Ti5ZnTl2 [I4/mmm]
functional: LDA
remark: doubtful: it includes the strain energy of another functional's geometry
heat of formation: -0.03 eV per atom

triclinic Ag5Al2 [P-1]
functional: PBEsol
near-Fermi-level density of states (DOS, window half-width ≈ 0.2 eV): 0.264 states/eV per atom

trigonal Mg3HgZn4Se8 [P3m1], (0001) in-plane biaxial strain of -1%
functional: PBEsol
calculated smallest valence-to-conduction band gap at the same k-point: 0.514 eV

rhombohedral NaRuBi2O6 [R3]
functional: SevenNet-l3i5 (machine-learned potential)
remark: without LO-TO splitting
top zone-centre optical mode: 549 cm-1

tetragonal CoPt2Pd [P4/mmm]
functional: EAM (force field)
remark: without LO-TO splitting
top zone-centre optical mode: 242 cm-1

AuLiS [Cmcm]
functional: PET-OMAD-S (machine-learned potential)
V/N: 18.9 Å3/atom
lab value: AuLiS (Fddd): volume = 18.69 Å³/atom (153 K, diffraction)

cubic Fe [Fm-3m], ↑↑ spin arrangement
functional: HSE06
calculated bandgap: 0.00 eV
lab value: Fe (Im-3m): band gap = 0 eV (a metal, no gap)

tetragonal Li2BaSiO4 [I-42m], (100) in-plane biaxial strain of +2%
functional: rigid-ion Morse (force field)
strain energy per atom: 3.278 meV atom⁻¹
average of the two in-plane principal stresses (tension taken as positive): 2.019 GPa

InGa3Al4N8 [P3m1], at 3 GPa
functional: HSE06
unit-cell parameter a: 3.164 angstrom
c-axis length: 20.62 angstrom
crystallographic density D_x: 5.052 g/cm^3
average nearest-neighbor distance: 1.906 angstrom
shortest N–neighbor distance in the first coordination shell: 1.858 angstrom
distance from nitrogen to the furthest atom in its first coordination sphere: 2.046 angstrom

tetragonal Li2LaYS4 [I-4m2]
functional: PET-MAD-S 1.6 (machine-learned potential)
heat of formation: -2.12 eV per atom

orthorhombic Cs2TlPO4 [Imm2]
functional: r²SCAN
remark: doubtful
directional harmonic mean hole mass ⟨1/m_h*⟩⁻¹: 3.031 m_0

K2I3Br [C2/m]
functional: PBEsol+D3(BJ)
remark: doubtful
directional harmonic mean hole mass ⟨1/m_h*⟩⁻¹: 1.704 m_0

monoclinic SrPt2Zn3 [C2/m]
functional: PBEsol
near-Fermi-level density of states (DOS, window half-width ≈ 0.4 eV): 0.363 states/eV per atom
energy relative to the P6/mmm phase: 51.41 meV atom⁻¹

monoclinic AuAsSe [P21/m], under 6 GPa pressure
functional: LDA
remark: doubtful
near-Fermi-level density of states (DOS, window half-width ≈ 0.2 eV): 0.347 states/eV per atom

rhombohedral BaPbSeTe [R3m]
functional: HSE06
crystallographic density D_x: 6.379 g/cm^3
average nearest-neighbor distance: 3.231 angstrom
unit-cell parameter a: 4.663 angstrom
c-axis length: 22.86 angstrom
average Pb-site bond length (6 nearest neighbors): 3.233 angstrom

hexagonal Mn2Ge [P63/mmc], FM ordering
functional: BEEF-vdW
magnetization M: 1.64 μB per atom

cubic Nb7Ru [Im-3m]
functional: HSE06
V/N: 17.1 Å3/atom

orthorhombic LaMnPd [Pnma]
functional: PBE
magnetization M: 1.33 μB per atom

Ca3Sc2ZrO9 [P-3m1]
functional: PBEsol
heat of formation: -2.92 eV per atom

tetragonal Rh2MnIn [P4/mmm]
functional: AM05
magnetization M: 1.10 μB per atom

monoclinic TiTa2Se4 [C2/m]
functional: PET-OMat-S (machine-learned potential)
remark: without LO-TO splitting
top zone-centre optical mode: 261 cm-1

BaSrCa4P2As2 [I4mm], on the lattice of BaSrCa4P2Sb2
functional: PBEsol
calculated smallest valence-to-conduction band gap at the same k-point: 1.474 eV

tetragonal CaPt2Au4 [I4/mmm], +2.4% strain applied along the [110] axis
functional: PBEsol
near-Fermi-level density of states (DOS, window half-width ≈ 0.2 eV): 0.409 states/eV per atom
strain energy per atom: 5.398 meV atom⁻¹
applied uniaxial stress (σ > 0 for tension): 3.815 GPa

trigonal PbZn5S5Se [P3m1]
functional: RS-DDH
calculated bandgap: 1.65 eV